Task: estimate the GGA-PBEsol result for Nb4Al3 (space group P6/mmm, No. 191).
Answer: volume 16.4 Å³ per atom

Q: What does PET-OMat-S (machine-learned potential) give for Ta3Ti3WIr5 (space group Cmm2, No. 35) (under 2.5 GPa pressure)?
A: The volume is 15.6 Å³ per atom.

As measured, unstrained ZrB2 (P6/mmm) has a volume of 10.18 Å³/atom (diffraction).
Task: estimate the r²SCAN result for AlB2-type ZrB2 (space group P6/mmm) (-3% uniaxial strain along [1-100]).
Answer: volume 10.1 Å³ per atom

Measurements on C8H6N2O2S4 (P-1) find a volume of 12.81 Å³/atom (298 K, diffraction).
Task: estimate the SevenNet-l3i5+D3(BJ) (machine-learned potential) result for C8H6N2O2S4 (space group P-1, No. 2).
Answer: volume 12.4 Å³ per atom

Q: What does AM05 give for ordered Ba0.25Sr0.75S (space group P4/mmm, No. 123)?
A: The volume is 28.6 Å³ per atom.

Task: estimate the revTPSS result for Rb2UO4 (space group I4/mmm, No. 139).
Answer: volume 19.2 Å³ per atom

As measured, GeS2 (I-42d) has a volume of 22.88 Å³/atom (diffraction).
Task: estimate the r2SCAN+D3(BJ) result for GeS2 (space group P21/c, No. 14).
Answer: volume 24.1 Å³ per atom

Task: estimate the rVV10 result for C2H12F6N6Ti (space group C2/m, No. 12).
Answer: volume 9.7 Å³ per atom

Task: estimate the GGA-PBEsol result for Cs2CrClBr5 (space group I4mm, No. 107).
Answer: volume 31.5 Å³ per atom

Q: What does GGA-PBEsol give for Al3In3P2N3Sb (space group Pmm2) (-0.5% biaxial strain in the (100) plane)?
A: The volume is 18.1 Å³ per atom.

Task: estimate the PET-OMAD-S (machine-learned potential) result for AgInBi (space group R3m, No. 160).
Answer: volume 24.2 Å³ per atom

Q: What does PET-OMat-S (machine-learned potential) give for TaAlGe (space group Cmcm, No. 63)?
A: The volume is 16.5 Å³ per atom.